{"compound": "Lu₂Pt₂Al", "space_group": "C2/m", "method": "vdW-DF2", "near-Fermi-level density of states (DOS, window half-width ≈ 0.4 eV) [states/eV per atom]": 0.654}
{"compound": "ordered PbGe₁.₅Si₁.₅", "space_group": "Amm2", "method": "HISS", "V/N [A^3/atom]": 25}
{"compound": "Mg₅NbO₆", "space_group": "C2/m", "method": "r2SCAN+rVV10", "remark": "doubtful: a missing or small moment may come from starting with too little spin, or none", "near-Fermi-level density of states (DOS, window half-width ≈ 0.4 eV) [states/eV per atom]": 0.566}
{"compound": "β-BaHfP₂O₈", "method": "DD-PBE0", "calculated direct band gap [eV]": 8.184}
{"compound": "CoV", "space_group": "Pm3̄m", "method": "r2SCAN+SOC", "net spin moment [μB/atom]": 1.0}
{"compound": "TiNiSi₂", "space_group": "P4/nmm", "method": "DFT (PBEsol)", "bulk modulus [GPa]": 149}
{"compound": "CdGaBiTe", "space_group": "R3m", "system": "cell parameters taken from CdAlBiTe", "method": "r2SCAN meta-GGA", "near-Fermi-level density of states (DOS, window half-width ≈ 0.2 eV) [states/eV per atom]": 0.033}
{"compound": "Na₄OBrI", "space_group": "I4mm", "method": "HSE06 hybrid DFT", "calculated direct band gap [eV]": 3.540}
{"compound": "In₂BP₃", "space_group": "I4̄m2", "method": "DFT (PBEsol)", "remark": "doubtful: the gap is so narrow that the bands may be inverted", "average electron effective mass [mₑ]": 0.25}
{"compound": "InGa₅Sb₆", "space_group": "P3m1", "system": "under biaxial strain of -1% in the (101̄0) plane", "method": "HSE12s", "calculated E_gap [eV]": 0.4}
{"compound": "Ge₃C", "space_group": "R3m", "method": "DFT (PBEsol)", "C33 [GPa]": 223.5, "C44 [GPa]": 53.22, "Drude plasma energy ħω_p averaged over directions [eV]": 2.429, "free-carrier plasma energy in the ab plane [eV]": 2.813, "directionally averaged resistivity–mean free path product [10⁻¹⁶ Ω m²]": 48.95, "resistivity–mean free path product in the basal plane [10⁻¹⁶ Ω m²]": 38.10}
{"compound": "ordered In₀.₇₅Al₀.₂₅Sb", "space_group": "R3m", "method": "HSE06 hybrid DFT", "calculated direct band gap [eV]": 0.649}
{"compound": "ScHfZnSn", "space_group": "P4mm", "method": "DFT (PBEsol)", "Debye temperature from elastic constants [K]": 246.5}
{"compound": "MnCoNiAl", "space_group": "F4̄3m", "method": "HSE06 hybrid DFT", "calculated E_gap [eV]": 0.0}
{"compound": "trirutile-type magnesium tantalate", "system": "under biaxial strain of +3% in the (001) plane", "method": "r2SCAN meta-GGA", "calculated E_gap [eV]": 3.3, "expt.": "unstrained MgTa2O6 (P42/mnm): band gap = 4.28 eV (absorption edge in optical transmission)"}
{"compound": "BeCdSeTe", "space_group": "Pmm2", "method": "r2SCAN meta-GGA", "V/N [A^3/atom]": 25}
{"compound": "NaLaSe₂", "space_group": "P3̄m1", "method": "r2SCAN meta-GGA", "calculated direct band gap [eV]": 2.832}
{"compound": "BaAg2Sn", "space_group": "R-3m", "method": "DFT (PBEsol)", "near-Fermi-level density of states (DOS, window half-width ≈ 0.2 eV) [states/eV per atom]": 0.334, "Fermi velocity averaged over the Fermi surface [10⁵ m/s]": 6.966, "VRH shear modulus G [GPa]": 21.21, "Young's modulus E in the Hill approximation [GPa]": 54.67, "C11 [GPa]": 96.59, "C12 [GPa]": 39.74}
{"compound": "CoPt₂Ni", "space_group": "P4/mmm", "method": "DFT-LDA", "near-Fermi-level density of states (DOS, window half-width ≈ 0.2 eV) [states/eV per atom]": 1.415, "Fermi velocity averaged over the Fermi surface [10⁵ m/s]": 2.962, "spin polarization ratio near the Fermi energy [%]": -49.46, "maximum spin magnetic moment on a single atom [μB]": 1.728}
{"compound": "Ag₅Al", "space_group": "P4/mmm", "system": "at p = 1.5 GPa", "method": "HSE06 hybrid DFT", "frequency of the lowest Γ-point optical mode (negative values denote imaginary frequencies) [cm-1]": 59.03}
{"compound": "PbSi₃Ge₄", "space_group": "R3m", "system": "under biaxial strain of -1.5% in the (0001) plane", "method": "r2SCAN meta-GGA", "strain perpendicular to the (0001) plane [%]": 0.908}
{"compound": "MgZnIn₄O₈", "space_group": "F4̄3m", "method": "DFT (PBEsol)", "VRH Poisson's ratio": 0.320, "aggregate compressional wave velocity VP [km/s]": 5.969, "speed of sound (shear waves, polycrystal) [km/s]": 3.073, "Debye temperature from elastic constants [K]": 438.6}
{"compound": "TiIrCu₂", "space_group": "P4/nmm", "method": "MACE-MPA-0 (machine-learned potential)", "remark": "doubtful: the cell is unstable against strain in DFT", "C11 [GPa]": 167.9, "C12 [GPa]": 190.2, "C13 [GPa]": 118.7, "C33 [GPa]": 273.6, "C44 [GPa]": 77.70}
{"compound": "Sc2Zr2FeRuCo2", "space_group": "I4mm", "system": "+1.2% biaxial strain in the (001) plane", "method": "DFT (PBEsol)", "frequency of the lowest Γ-point optical mode (negative values denote imaginary frequencies) [cm-1]": 111.0}
{"compound": "CdZnAl₄O₈", "space_group": "R3m", "method": "DFT (PBEsol)", "VRH shear modulus G [GPa]": 71.73, "Young's modulus E in the Hill approximation [GPa]": 191.0, "C11 [GPa]": 303.7, "C12 [GPa]": 125.2, "C13 [GPa]": 128.0, "C33 [GPa]": 330.9}
{"compound": "tantalum disulfide", "space_group": "R3̄m", "system": "shear strain of +2.25% between the [112̄0] and [11̄00] directions", "method": "HSE06+D3(BJ)", "remark": "doubtful: the k-mesh, or the interpolation on it, may be too coarse", "near-Fermi-level density of states (DOS, window half-width ≈ 0.2 eV) [states/eV per atom]": 0.385}
{"compound": "chalcopyrite MgSiP2", "space_group": "I-42d", "system": "at 1 GPa", "method": "r2SCAN meta-GGA", "remark": "without LO-TO splitting", "highest-frequency Γ mode without LO–TO splitting [cm-1]": 489}
{"compound": "Ba2In2O5", "space_group": "Ima2", "system": "+1.2% uniaxial strain along [100]", "method": "r2SCAN meta-GGA", "a-axis length [Å]": 16.91, "unit cell dimension b [Å]": 6.101, "c lattice constant [Å]": 5.961, "density [g cm⁻³]": 6.311, "average distance from each atom to its closest neighbor [Å]": 2.216, "minimum distance from In to its nearest neighbors [Å]": 2.049, "expt.": "Ba2In2O5 (Ima2): a = 16.754, b = 6.105, c = 5.973 Å (diffraction, on the paper's own axes)"}
{"compound": "ScZrAu₆", "space_group": "P4/mmm", "method": "r2SCAN+SOC", "near-Fermi-level density of states (DOS, window half-width ≈ 0.2 eV) [states/eV per atom]": 0.810}
{"compound": "Ti4InSiN2", "space_group": "P-6m2", "method": "DFT (PBEsol)", "ΔHf [eV per atom]": -1.3}
{"compound": "CaMgAu₂Si", "space_group": "I4̄m2", "method": "DFT (PBEsol)", "near-Fermi-level density of states (DOS, window half-width ≈ 0.2 eV) [states/eV per atom]": 0.516, "Drude plasma energy ħω_p averaged over directions [eV]": 5.405, "free-carrier plasma energy in the ab plane [eV]": 5.371, "bare c-axis plasma frequency ωp,c [eV]": 5.471, "directionally averaged resistivity–mean free path product [10⁻¹⁶ Ω m²]": 11.49, "resistivity–mean free path product in the basal plane [10⁻¹⁶ Ω m²]": 11.16}
{"compound": "MoNb3C2N2", "space_group": "P4/mmm", "method": "PET-OMat-S (machine-learned potential)", "frequency of the lowest Γ-point optical mode (negative values denote imaginary frequencies) [cm-1]": -228.9}